CaMnFeGe2 (space group I-4m2) | PBEsol+DMFT | long-time d-shell moment in the paramagnet (maximum over sites): 2.897 Bohr magnetons | instantaneous d-shell moment (maximum over sites): 3.218 Bohr magnetons
MgCdZn2Se2S2 (space group Cm) | MACE-MPA-0 (machine-learned potential) | K_0: 53 GPa
MnFe2Pt8 (space group C2/m), (100) surface, 13.3 Å film | PBEsol+DMFT | long-time d-shell moment in the paramagnet (maximum over sites): 3.975 Bohr magnetons | instantaneous d-shell moment (maximum over sites): 4.077 Bohr magnetons
calcium metavanadate (space group C2/c) | r2SCAN meta-GGA | formation energy: -2.8 eV per atom [measured: CaV2O6 (C2/m): formation enthalpy = -2329.3 kJ/mol (single crystal, 298 K)]
Ir8Pt (space group I4/mmm) | HSE06 hybrid DFT | density of states within about 0.4 eV of the Fermi energy: 0.769 states/eV per atom
CuAu-type copper indium sulfide, point defect Te_In, 1/8 substitution | r2SCAN+D3(BJ) | substitutional energy: 3.4 eV
TaIr2 (space group I41/amd) | PET-OMat-S (machine-learned potential) | formation energy: -0.7 eV per atom
LaPtAlSi2 (space group I4mm) | r2SCAN meta-GGA | formation energy: -0.9 eV per atom
KH4MnO2Cl3 (space group P-1) | PBEsol+DMFT | long-time d-shell moment in the paramagnet (maximum over sites): 4.869 Bohr magnetons | instantaneous d-shell moment (maximum over sites): 4.882 Bohr magnetons
Mg4Co3IrSn4 (space group I-42m) | MACE-MPA-0 (machine-learned potential) | Voigt–Reuss–Hill shear modulus: 18.54 GPa | Young's modulus (Voigt–Reuss–Hill average): 51.31 GPa | highest Gamma-point phonon wavenumber of the calculated cell: 250.5 cm-1 | mixing energy relative to MgCoSn and MgIrSn in the P4/nmm structure: 1.074 meV atom⁻¹ | Poisson's ratio (Voigt–Reuss–Hill average): 0.384
Ni5SnSe2 (space group Fmmm) | rev-vdW-DF2 | calculated bandgap: 0.0 eV
thortveitite-type indium germanate (space group C2/m), point defect Ca_In, 1/6 substitution | HSE06 hybrid DFT | calculated widest gap in the density of states around E_F: 2.568 eV | calculated E_LUMO − E_HOMO: 1.333 eV | total spin magnetic moment of the cell: 1 Bohr magnetons | maximum spin magnetic moment on a single atom: 0.488 Bohr magnetons [measured: undoped In2Ge2O7 (C2/m): band gap = 4.43 eV]
Ag6Mo2O7F3Cl (space group P3m1), point defect S_O (site 2 of 3), 1/14 substitution | GW (G0W0@r2SCAN) | calculated widest gap in the density of states around E_F: 2.650 eV | calculated E_LUMO − E_HOMO: 2.650 eV
HfTiVSe6 (space group Cm), 2D form, N = 2 layers | HISS (remark: doubtful: this k-mesh is coarse for a metal) | electron work function: 6.5 eV
Ca4In3 (11-20) (space group R-3), 14.5 Å thick film | r2SCAN+D3(BJ) | density of states within about 0.2 eV of the Fermi energy: 0.735 states/eV per atom
TaNb4VC3 (space group P3m1), neutral point defect Ta_V, simulation box of 36 atoms | AM05 | density of states within about 0.4 eV of the Fermi energy: 0.497 states/eV per atom
SrCaAl4Po8 (space group P422) | HSE06 hybrid DFT | calculated bandgap: 1.4 eV
chalcopyrite zinc silicon phosphide (space group I-42d), point defect Sn_Si, doped with 25% tin | evGW@r2SCAN | calculated widest gap in the density of states around E_F: 2.005 eV | calculated E_LUMO − E_HOMO: 2.005 eV [measured: undoped ZnSiP2 (chalcopyrite, I-42d): band gap = 2.07 eV (298 K, pseudodirect, possibly indirect)]
LiCl2 (space group P-1), neutral point defect Cl_Li, lithium-rich, 24 atoms/cell | r2SCAN meta-GGA (remark: doubtful: it includes the strain energy of another functional's geometry) | energy of formation: 6.9 eV
wolframite-type magnesium molybdate, point defect Ta_Mo, 1/4 substitution | AM05 | total spin magnetic moment of the cell: 1 Bohr magnetons | maximum spin magnetic moment on a single atom: 0.192 Bohr magnetons
CoCu6Al (space group R-3m), (11-20) surface, 6.0 Å film | HSE06 hybrid DFT (remark: doubtful: it includes the strain energy of another functional's geometry) | surface energy per unit area: 1.4 J m⁻²
AuPb3 (110) (space group I-42m), 8.5 Å thick film | HSE12s | calculated bandgap: 0.0 eV [measured: bulk AuPb3 (tetragonal, I-42m): band gap = 0 eV (a metal, no gap)]
HfSn2GeO8 (space group P-4m2) | GW (G0W0@r2SCAN) | calculated widest gap in the density of states around E_F: 3.734 eV | calculated E_LUMO − E_HOMO: 3.734 eV
TaSiP (space group P4/nmm), (100) surface, 5.1 Å film | HSE06 hybrid DFT | density of states within about 0.2 eV of the Fermi energy: 0.573 states/eV per atom
ZrSnTe4 (space group Imma) | r2SCAN meta-GGA | cell volume per atom: 34 Å^3/atom
FeRh4Si2 (space group R-3m), (10-11) surface, 3.5 Å film | HSE06 hybrid DFT | density of states within about 0.2 eV of the Fermi energy: 0.362 states/eV per atom | maximum spin magnetic moment on a single atom: 3.553 Bohr magnetons
KNaZnO2 (001) (space group C2/c), 6.7 Å thick film | HSE12 | calculated direct gap E_g,dir: 3.357 eV
Ir3PtCu4 (space group C2/m), point defect Mn_Cu (next to 6 Cu and 6 Ir), 1/16 substitution | DFT (PBEsol) | density of states within about 0.4 eV of the Fermi energy: 1.054 states/eV per atom | near-E_F spin polarization: 3.63 % | maximum spin magnetic moment on a single atom: 3.033 Bohr magnetons
HfZr2S3Te3 (space group P1), 2D form, N = 2 layers | DFT-LDA | density of states within about 0.2 eV of the Fermi energy: 0.150 states/eV per atom
cubic V4GaS8 | DFT (PBEsol) | lattice parameter a: 9.507 Å | crystal density: 4.096 g cm⁻³ | avg. NN distance r_NN: 2.260 Å | shortest nearest-neighbor distance: 2.258 Å [measured: a = 9.661 Å (300 K, X-ray powder diffraction)]
Sc2Pd5Al (space group Pbam) | r2SCAN meta-GGA | density of states within about 0.4 eV of the Fermi energy: 0.507 states/eV per atom
D03 Fe3Ga (space group Fm-3m) | TM | density of states within about 0.4 eV of the Fermi energy: 0.923 states/eV per atom | near-E_F spin polarization: -36.57 % | maximum spin magnetic moment on a single atom: 2.335 Bohr magnetons [measured: ordered moment = 1.5 μB (for Fe, 298 K, site A)]